Calculated properties

Task: estimate the PBE result for Bi2FeAlO6 (R3, #146) (uniaxially strained by +2% along [0001]).
Answer: V/N 12 A^3/atom

Task: estimate the PBE result for AgNiO2 (silver nickelate) (P6_3/mmc, #194).
Answer: V/N 12 A^3/atom
In experiments on AgNiO2 (R-3m), the volume is 11.45 Å³/atom (diffraction).